Computed values

| compound | symmetry | case | theory | remark | result | experimental value |
|---|---|---|---|---|---|---|
| Ta3SbO10 | Pm | - | LDA | doubtful: it includes the strain energy of another functional's geometry | enthalpy of formation -2.7 eV atom⁻¹ | - |
| TiVCo2Si2 | Pmc2_1 | - | PBE | - | volume per atom 13 A^3/atom | - |
| HfNb3N4 | Pmm2 | biaxially strained by +0.75% in the (010) plane | PBEsol | - | longest center-to-vertex distance in the N coordination polyhedron 2.233 Å; perpendicular strain ε_⊥ along the (010) normal -0.411 % | - |
| cubic germanium telluride | - | - | SCAN | doubtful: the gap is so narrow that the bands may be crossed or inverted | calculated band-gap energy 0.1 eV | GeTe (distorted rock salt, R3m): band gap 0.6 eV |